Q: What does Stillinger-Weber (force field) give for HgZn3S4 (P3m1)?
A: The volume is 21.1 Å³ per atom.

Task: estimate the PET-MAD-S 1.6 (machine-learned potential) result for Ge<sub>2</sub>SSe (Pmm2).
Answer: volume 22.0 Å³ per atom

Q: What does PET-MAD-S 1.6 (machine-learned potential) give for InAuN₂ (R3̄m)?
A: The volume is 12.6 Å³ per atom.

Task: estimate the PBEsol result for SnSeS (Imma).
Answer: volume 24.8 Å³ per atom

Q: What does CHGNet 0.3.0 (machine-learned potential) give for As<sub>4</sub>Ba<sub>2</sub>Co<sub>2</sub>OTi<sub>2</sub> (I4/mmm) (+1.2% biaxial strain in the (001) plane)?
A: The volume is 20.4 Å³ per atom.

Task: estimate the PBEsol result for Na2MnNiO4 (I-4m2).
Answer: volume 9.8 Å³ per atom

Q: What does MACE-MPA-0 (machine-learned potential) give for MgZnO2 (P3m1) (P3m1 order with 50% unlike pairs)?
A: The volume is 12.3 Å³ per atom.

Q: What does PBEsol give for corundum-type Mg<sub>4</sub>O<sub>9</sub>Ta<sub>2</sub> (+1.2% biaxial strain in the (11-20) plane)?
A: The volume is 10.9 Å³ per atom.
In experiments on unstrained Mg4O9Ta2 (P-3c1), the volume is 10.82 Å³/atom (diffraction).

Q: What does SevenNet-l3i5 (machine-learned potential) give for CdHf<sub>4</sub>Pt (C2/m) (remark: doubtful: it relaxed to a cell whose proportions differ from the given one's by over 8%)?
A: The volume is 20.8 Å³ per atom.

Task: estimate the MACE-MPA-0 (machine-learned potential) result for InAlSb2 (P-4m2) (+2% biaxial strain in the (110) plane).
Answer: volume 33.3 Å³ per atom

Task: estimate the PET-OMat-S (machine-learned potential) result for FeSi (Fm-3m) (remark: not the ground state).
Answer: volume 12.8 Å³ per atom

Task: estimate the MACE-MPA-0 (machine-learned potential) result for ClK (-2.4% biaxial strain in the (001) plane).
Answer: volume 31.6 Å³ per atom
Experimentally, unstrained ClK (Fm-3m) has a volume of 30.94 Å³/atom (diffraction).